First-principles data

formula & space group & case & functional & ionization potential [eV] & observed \\
\hline
HfS$_4$Zr & C2/m & 2D form, 2L & PBE & 6.3 & - \\
2H-S$_2$W & - & 2D form, 3L & HSE06@PBE & 5.4 & S2W (R3m): ionisation energy 5.74 eV (film, 1 layer) \\